Simulation summary

Q: What does DFT-r2SCAN give for Ti2Sn (space group P63/mmc)?
A: The a-axis lattice constant is 4.730 Å, the c lattice constant is 5.621 Å, the mass density is 6.540 g/cm^3 and the mean NN distance is 2.757 Å.
Experimentally, Ti2Sn (P63/mmc) has a = 4.653, c = 5.7 Å (diffraction).

Task: estimate the DFT-r2SCAN result for BaGa3Si (space group I4mm).
Answer: a-axis lattice constant 4.645 Å, c lattice constant 10.15 Å, mass density 5.681 g/cm^3, mean NN distance 2.751 Å and mean Ga–neighbor distance (4 nearest neighbors) 2.641 Å

Task: estimate the DFT-r2SCAN result for Al3As2Sb (space group Pmn21).
Answer: a-axis lattice constant 4.133 Å, b 12.44 Å, c lattice constant 5.818 Å, mass density 3.914 g/cm^3 and mean NN distance 2.490 Å

Task: estimate the DFT-r2SCAN result for MgZnSSe (space group Pmm2) (+1% biaxial strain in the (001) plane).
Answer: a-axis lattice constant 4.022 Å, b 4.056 Å, c lattice constant 5.603 Å, mass density 3.646 g/cm^3, mean NN distance 2.418 Å and smallest first-neighbour distance of zinc 2.381 Å

Q: What does DFT-HSE06 give for LaYCu2O2Te2 (space group P4mm)?
A: The a-axis lattice constant is 4.079 Å, the c lattice constant is 9.443 Å, the mass density is 6.788 g/cm^3 and the mean NN distance is 2.481 Å.

Task: estimate the DFT-r2SCAN result for alpha-YSF.
Answer: a-axis lattice constant 3.777 Å, c lattice constant 6.820 Å, mass density 4.777 g/cm^3 and mean NN distance 2.564 Å
Experimentally, YSF (P4/nmm) has a = 3.77, c = 6.8 Å (α (PbFCl type), X-ray powder diffraction) and a density of 4.79 g/cm³ (tetragonal PbFCl type, X-ray density).

Q: What does DFT-r2SCAN give for Heusler Co2MnSb (space group Fm-3m) (at 3 GPa)?
A: The a-axis lattice constant is 5.942 Å, the mass density is 9.327 g/cm^3, the mean NN distance is 2.573 Å, the smallest first-neighbour distance of cobalt is 2.573 Å, the longest Co bond length in the first coordination shell is 2.573 Å and the ΔV/V0 is -1.592 %.

Task: estimate the DFT-r2SCAN result for Na2InAlSe4 (space group I-4).
Answer: a-axis lattice constant 6.680 Å, c lattice constant 10.12 Å, mass density 3.705 g/cm^3, mean NN distance 2.541 Å and mean Se–neighbor distance (4 nearest neighbors) 2.692 Å

Q: What does DFT-r2SCAN give for GaSiO3 (space group P-31m)?
A: The a-axis lattice constant is 4.656 Å, the c lattice constant is 6.082 Å, the mass density is 4.241 g/cm^3 and the mean NN distance is 1.802 Å.

Task: estimate the DFT-r2SCAN result for VIr3 (space group Pm-3m).
Answer: a-axis lattice constant 3.809 Å, mass density 18.85 g/cm^3, mean NN distance 2.694 Å, smallest first-neighbour distance of iridium 2.694 Å and longest Ir bond length in the first coordination shell 2.694 Å
In experiments on VIr3 (Pm-3m), a = 3.812 Å (L1_2).

Task: estimate the DFT-r2SCAN result for BaMg2N2 (space group P-3m1) (P = 6 GPa).
Answer: a-axis lattice constant 3.596 Å, c lattice constant 6.602 Å, mass density 4.805 g/cm^3, mean NN distance 2.286 Å, smallest first-neighbour distance of magnesium 2.147 Å and longest Mg bond length in the first coordination shell 2.175 Å

Task: estimate the DFT-HSE06 result for ZnMoN2 (space group P63/mmc).
Answer: a-axis lattice constant 2.889 Å, c lattice constant 10.69 Å, mass density 8.137 g/cm^3, mean NN distance 2.118 Å, smallest first-neighbour distance of zinc 2.177 Å and longest Zn bond length in the first coordination shell 2.177 Å